1. Zr4BN3 in Pm-3m, cubic: r2SCAN with the coupling to phonons Sommerfeld constant from r2SCAN with any spin-orbit coupling correction included 8.87 mJ/(mol K²)
2. La3Cu2O4Se2 in I4/mmm: r2SCAN meta-GGA shear modulus of elasticity 31 GPa, tensile modulus 79 GPa
3. CaPtAuRhO6 in P2/m: HSE06 hybrid DFT theoretical Eg 0.81 eV
4. NdCrGeO5 in Pbam, (111) surface: r2SCAN meta-GGA surface energy per unit area 1.60 J m-2
5. delafossite CuRhO2: r2SCAN+U net magnetic moment μ 0.00 μB per atom
6. PbMo4Re2Se2S6 in P-1, triclinic: r2SCAN meta-GGA shear modulus of elasticity 43 GPa, tensile modulus 108 GPa
7. BaBe2P2 in I4/mmm, tetragonal: r2SCAN meta-GGA formation energy from the elements -0.86 eV per atom
8. PbCdO3 in R-3, rhombohedral: a learned potential, harmonic, on a structure that the potential relaxed and DFT didn't minimum optical mode frequency at Γ from a machine-learning force field (MLFF, imaginary modes negative) 93 1/cm, ω_max(Γ) (MLIP, no LO-TO splitting) 579 1/cm, lowest vibrational wavenumber among modes that double the unit cell (machine-learned force field, negative when imaginary) 57 1/cm, MLIP minimum phonon frequency ω_min (negative if imaginary, otherwise 0) 0 1/cm, maximum phonon frequency (machine-learning potential) 584 1/cm, ⟨ωph⟩ (ML potential) 296 1/cm
9. kusachiite (Bi2CuO4): r2SCAN+U formation energy from the elements -1.24 eV per atom
10. SnGeSi2 in I212121, (013) surface: r2SCAN meta-GGA surface energy per unit area 1.16 J m-2
11. Cu2MgGeTe4 in I-42m, tetragonal, temperature: 300: r2SCAN meta-GGA lattice contribution to the thermal conductivity at room temperature, maximized over direction (Boltzmann equation, r2SCAN functional) 6.81 W/m·K, direction-averaged phonon thermal conductivity of the isotopically pure crystal at room temperature from the Boltzmann transport equation with r2SCAN 6.51 W/m·K, r2SCAN BTE 4ph share of heat-carrying phonon scattering at room temperature 17.1 %, phonon mean free path at 50% cumulative lattice thermal conductivity at room temperature (BTE, r2SCAN) 108.0 nm, lattice thermal conductivity along the a axis at room temperature from the Boltzmann transport equation with r2SCAN 6.81 W/m·K, lattice contribution to the thermal conductivity along b at room temperature (Boltzmann transport, r2SCAN meta-GGA) 6.81 W/m·K
12. La2Si2O in Pmmn, (001) surface: r2SCAN meta-GGA surface energy per unit area 0.49 J m-2
13. MgNiSn in F-43m, cubic: r2SCAN meta-GGA second-largest principal plasma energy ħω_p as a fraction of the largest 1, total solar absorptance of a smooth, flat surface 31 %, visible light transmittance of a film 10 nm thick 44 %, negative of the ratio of the real to the imaginary part of the permittivity at 633 nm 0.79, optical reflectance for 633 nm light 61 %, absolute reflectance anisotropy between polarizations at 633 nm 0 points
14. Co3Ni in P63/mmc, (20-21) surface: r2SCAN meta-GGA E_vac − EF 4.77 eV
15. covellite CuS in P63/mmc: r2SCAN meta-GGA calculated density 4.73 g/cc, ΔE vs. competing phases 8 meV per atom, cohesive energy (E_coh) 3.71 eV per atom, density of states at the Fermi level 0.28 per eV per atom [experiment: density 4.76 g/cm³ (hexagonal, 298 K), cohesive energy 670.2 kJ/mol (298.15 K, atomisation enthalpy at 298 K)]
16. KSr3Ta4O12 in Im-3: r2SCAN meta-GGA absolute reflectance anisotropy between polarizations at 633 nm 0 points, mean imaginary relative permittivity ε″ due to interband transitions in the 800–2500 nm range 0.3, mean absorption cross section per unit volume of a small sphere in water at wavelengths from 700 to 1350 nm 56.4 μm² per μm³, mean absorption cross section per unit volume of a small sphere in water at wavelengths from 400 to 700 nm 8.6 μm² per μm³
17. MgZnO2 in Pmc21: r2SCAN meta-GGA piezoelectric d coefficient for hydrostatic loading 1.6 pC/N, minimum principal piezoelectric strain coefficient for a field along the polar axis -7.2 pC/N, largest shear piezoelectric strain constant 19.5 pC/N, k²_max (thickness-shear mode) 20.9 %
18. BeGa2O4 in Pnma, orthorhombic, (110) surface: r2SCAN meta-GGA surface energy per unit area 1.32 J m-2
19. SiTeS in P2_1/c, monoclinic: r2SCAN meta-GGA calculated density 3.32 g/cc, ΔE vs. competing phases 25 meV per atom, cohesive energy (E_coh) 3.69 eV per atom
20. Cs2Sn2Te5 in C2/c, monoclinic: HSE06 hybrid DFT theoretical minimum vertical gap between the valence and conduction bands 1.66 eV
21. Cr3Rh2O12 in Pbcn, orthorhombic: r2SCAN+U shear modulus of elasticity 49 GPa, tensile modulus 121 GPa
22. Li5GeP3 in Imm2, (100) surface: r2SCAN meta-GGA surface energy per unit area 0.48 J m-2
23. WRu in P4/mmm, (112) surface: r2SCAN meta-GGA surface energy per unit area 2.90 J m-2
24. BeSiN2 in P41212: HSE06 hybrid DFT mean atomic volume 8.6 Å3/atom [experiment: BeSiN2 (Pna21): volume 8.36 Å³/atom (diffraction)]
25. LuBiO3 in R-3, rhombohedral: HSE06 hybrid DFT formation energy from the elements -2.32 eV per atom
26. MnFe3GeSi3 in R3, rhombohedral: r2SCAN meta-GGA largest site-resolved magnetic moment 2.45 μB, spontaneous magnetization 0.00 T, magnitude of the spin polarisation P at the Fermi energy 0.00 %, magnetic energy difference ΔE = E_other − EFM (lowest-energy other order) -9 meV per magnetic atom
27. ordered BeTe0.5Se0.5 in P-4m2, tetragonal: HSEsol theoretical Eg 2.47 eV
28. CaGd2ThAs4 in P2/c, monoclinic, temperature: 300: Boltzmann equation in PET-OMat, on a structure that the potential relaxed and DFT didn't direction-averaged lattice thermal conductivity at room temperature from the phonon BTE with a machine-learning interatomic potential 5.97 W/m·K, lattice thermal conductivity (LTC) along the highest-LTC direction, MLFF-based BTE, 300 K 6.29 W/m·K, lowest directional lattice thermal conductivity at room temperature from the Boltzmann transport equation with a machine-learning interatomic potential 5.41 W/m·K, MLIP-based Boltzmann-transport lattice thermal conductivity anisotropy (highest/lowest direction) at room temperature 1.16, average isotopically pure lattice thermal conductivity at room temperature (BTE, machine-learning potential) 6.02 W/m·K, average phonon linewidth as a percentage of frequency at room temperature from a BTE calculation with a machine learning potential (MLP) 0.62 %
29. KAlO2 in Pna2_1, orthorhombic: r2SCAN+rVV10 net magnetic moment μ 0.00 μB per atom
30. A15 Mo3Ir: GGA-PBEsol bulk modulus K 307 GPa
31. KRhSe2 in R-3m, rhombohedral: r2SCAN+rVV10 net magnetic moment μ 0.00 μB per atom
32. Na2BiTi2TaO3F12 in Cc, monoclinic: r2SCANh εs 18.1